Calculated properties

The (100) surface of InGaN2 (Pmn21) (10.2 Å film) was studied in HSE06@PBE, where its computed band gap equals 1.6 eV. Experiment gives In0.5Ga0.5N (alloy, wurtzite, P63mc) a band gap of 1.75 eV (film, 295 K, optical absorption).
Within r2SCAN, monoclinic Ga2AsSb (#8) is found to have a computed band gap of 0.0 eV. In experiments on GaAs0.5Sb0.5 (alloy, F-43m), the band gap is 0.81 eV.